According to optB86b-vdW, Ba3MgTa2O9 (space group P-3m1) has an energy of formation of -3.25 eV/atom.
According to revPBE+D3, C14 HfMn2 (space group #194) has an energy of formation of -0.29 eV/atom. Experimentally, HfMn2 (P63/mmc) has a formation enthalpy of -0.21 eV per atom (give or take 0.021, by direct synthesis calorimetry).